DFT results

ZrTiTc (P3m1, no. 156)
functional: DFT (PBEsol)
calculated band gap: 0.00 eV

Hg3Te2Se (C2, no. 5)
functional: r2SCANh
calculated band gap: 1.50 eV

K9Hg5TlTe5 (P1)
functional: G0W0 with spin-orbit coupling
calculated band gap: 1.89 eV

AuGe7V16O48 (P1, no. 1)
functional: hybrid DFT (HSE06)
calculated band gap: 2.31 eV

PbGe7O16 (P1), no spin
functional: hybrid DFT (HSE06)
calculated band gap: 4.18 eV

LiGeO2F (P2_1/m, no. 11)
functional: G0W0 with spin-orbit coupling
calculated band gap: 5.39 eV

BiSc3(BO3)4 (R-3)
functional: DFT (r2SCAN)
calculated band gap: 4.05 eV

Ru2Al2Si (I4/mmm, no. 139)
functional: DFT (r2SCAN)
calculated band gap: 0.00 eV

SiH (P-3m1, no. 164)
functional: HSE06+D3
calculated band gap: 2.68 eV

Zr5Tl6C4 (P-3m1, no. 164)
functional: DFT (r2SCAN)
calculated band gap: 0.00 eV

LaAlF6 (R-3, no. 148)
functional: DFT (r2SCAN)
calculated band gap: 6.05 eV

AgMg7Hg23BS32 (Cm, no. 8)
functional: HSEsol
calculated band gap: 1.09 eV

Mn(H2PO4)2 (C2/c, no. 15)
functional: r2SCAN+U+rVV10
calculated band gap: 5.03 eV

Al2VS4 (Pnma, no. 62)
functional: hybrid DFT (HSE06)
calculated band gap: 2.83 eV

Ba4Sc3NpO12 (Im-3m, no. 229)
functional: hybrid DFT (HSE06)
calculated band gap: 0.98 eV

Li3VO4 (Pmn21)
functional: hybrid DFT (HSE06)
calculated band gap: 5.75 eV
expt.: optical gap = 3.87 eV (single crystal, UV-visible transmission edge)

LaGe3 (R-3m, no. 166)
functional: DFT (r2SCAN)
calculated band gap: 0.00 eV

CdPa2O6 (P-31m), no spin
functional: DFT (r2SCAN)
calculated band gap: 3.39 eV

Ca4TiSnGe4F30 (R-3, no. 148)
functional: hybrid DFT (HSE06)
calculated band gap: 4.49 eV

UMoO6 (C2/m, no. 12)
functional: r2SCAN+rVV10
calculated band gap: 2.50 eV

Li2Cu2SiTe4 (Pnma, no. 62)
functional: DFT (r2SCAN)
calculated band gap: 0.80 eV

Zr7Sn15TaMoO48 (P1)
functional: hybrid DFT (HSE06)
calculated band gap: 2.40 eV

Zr4O6(OH)4·H2O (C2/c, no. 15)
functional: hybrid DFT (HSE06)
calculated band gap: 5.63 eV

Ba4Ir2O9 (P-3m1, no. 164)
functional: DFT (r2SCAN)
calculated band gap: 0.00 eV

Na3SF (Im-3, no. 204)
functional: hybrid DFT (HSE06)
calculated band gap: 3.72 eV

CuC2N3 (Cmcm, no. 63)
functional: DD-r2SCANH with spin-orbit coupling
calculated band gap: 4.13 eV

GaSnSbO6 (Pnc2)
functional: hybrid DFT (HSE06)
calculated band gap: 3.32 eV

Li47TcO23N (Pm, no. 6)
functional: PBE0
calculated band gap: 3.45 eV

KNaSr2Ir6Si6 (P4mm)
functional: r2SCAN+rVV10
calculated band gap: 0.00 eV

K12SiTe3F10 (Cmmm, no. 65)
functional: hybrid DFT (HSE06)
calculated band gap: 3.42 eV

Fe15Co12Cu2Ga3 (P4/mmm)
functional: DFT (r2SCAN)
calculated band gap: 0.00 eV

La2AcWO6Cl3 (P21/m)
functional: r2SCAN+rVV10
calculated band gap: 3.58 eV